First-principles data

With GGA-PBE, we obtain for a (010)-oriented surface of ZrGa2-type Al2Ti (12.2 Å film) a surface formation energy of 1.56 J m⁻². Calculations on a (010)-oriented surface of TiHfO4 (P21/m) (5.5 Å film) with HSEsol (remark: doubtful: the cell's symmetry or starting geometry may have kept it from a lower structure) yield an EA of 3.26 eV. Calculations on a sheet of bulk Janus 3R-MoSSe (1 layer) with revTPSS yield a calculated bandgap of 1.68 eV. Experimentally, MoSSe (Janus 1H monolayer, P3m1) has an optical gap of 1.75 eV (monolayer, 77 K, photoluminescence). Calculations on Mn substituting for W (site 1 of 2) in TlW6O18 (P6mm) (1 in 6) with GGA-PBEsol yield a lattice constant a of 7.248 angstrom, a c of 7.764 angstrom, an average nearest-neighbor distance at the 6-coordinate dopant site of 1.865 angstrom and a ΔV_atom/V_atom of -1.786 %. Calculations on a (11-20)-oriented surface of GaInNSb (R3m) (5.8 Å film) with GGA-PBEsol yield a surface formation energy of 0.50 J m⁻². With r²SCAN+rVV10, we obtain for a neutral interstitial lithium atom (Li_{i}) in Sn2GeSiO8 (C2) (24-atom cell, from the pure elements) (remark: doubtful: it includes the strain energy of another functional's geometry) a ΔEf of -2.08 eV. With PBE+D4, we obtain for a neutral interstitial lithium atom (Li_{i}) in frankdicksonite (BaF2) (24-atom cell) a calculated largest energy gap near the Fermi level of 5.975 eV and a calculated E_LUMO − E_HOMO of 0.411 eV. Experimentally, undoped BaF2 (Fm-3m) has a band gap of 10.6 eV (probably a direct gap, at 298 K, by two-photon absorption). Calculations on a (110)-oriented surface of Li2ClBr (P4/mmm) (5.3 Å film) with GGA-PBEsol yield an ionization potential (IP) of 6.81 eV.